Calculated properties

orthorhombic HfNbTi2O8 [Cmm2, no. 35], +4.5% shear strain between [100] and [001] | DFT-PBEsol | largest spin moment on one atom 0.221 μB | energy relative to the unstrained cell 8.214 meV/atom | shear stress 5.171 GPa
HfTi2VO8 [P2] | PBE+U (remark: doubtful: the run may have ended in a false, metastable or unconverged electronic or spin state) | largest spin moment on one atom 1.145 μB
tetragonal AgNiTaO4 [P4_322, no. 95] | DFT (r2SCAN) | largest spin moment on one atom 1.720 μB
FeOCl [P2/c], +0.5% uniaxial strain along [100] | DFT (LDA) | largest spin moment on one atom 3.776 μB
rhombohedral silver chromium diselenide (AgCrSe2) [R3m, no. 160], spins alternating (0001) planes | mBJ | largest spin moment on one atom 2.825 μB; vs expt.: AgCrSe2 (layered R3m, ordered Ag): ordered moment 2.58 μB (for Cr, 1.5 K, neutron powder diffraction)
trigonal Mn2Sb2O5 [P-3m1, no. 164], at 3 GPa | optB88-vdW | largest spin moment on one atom 4.498 μB
Tl3CoF6 [I4/mmm] | DFT (r2SCAN) | largest spin moment on one atom 3.210 μB
CrFe2F9 [P-3m1] | PBE+U | largest spin moment on one atom 4.430 μB